Computed values

At the EAM (force field) level, AlAg (space group R-3m) (under uniaxial strain of -3% in the [1-100] direction) shows a volume of 16.5 Å³/atom. At the SevenNet-0 (machine-learned potential) level, GeSnSi2O8 (space group P3) shows a volume of 18.7 Å³/atom. At the DFT (PBE) level, Zn5C2Te (space group P-62m) (ε_biax = -2% in the (0001) plane) shows a volume of 16.5 Å³/atom. At the PET-OMat-S (machine-learned potential) level, FeRbTe2 (space group C2/c) (ε_biax = -0.75% in the (100) plane) shows a volume of 35.6 Å³/atom. According to SevenNet-l3i5 (machine-learned potential), ordered Sn0.25Ge0.75 (space group P3m1) has a volume of 26.5 Å³/atom. According to DFT (PBE), ordered In0.75Ga0.25N (space group P-43m) has a volume of 14.9 Å³/atom. According to DFT (PBEsol), HgPbTe2 (space group R-3m) has a volume of 30.1 Å³/atom. According to DFT (PBEsol), HgBe3S2Te2 (space group P3m1) has a volume of 20.9 Å³/atom. According to SevenNet-l3i5 (machine-learned potential), ordered In0.8Ga0.2Sb (space group Cm) (ε_biax = -2.4% in the (001) plane) has a volume of 34.4 Å³/atom. According to DFT (PBEsol), PbSi7 (space group Amm2) has a volume of 22.0 Å³/atom. At the r2SCAN meta-GGA level, C15 Pd2Sr shows a volume of 20.3 Å³/atom. Measurements on it find a volume of 19.97 Å³/atom (diffraction). According to r2SCAN meta-GGA, CrMo2N3 (space group Cmc21) (ε_biax = +1.2% in the (001) plane) has a volume of 9.5 Å³/atom.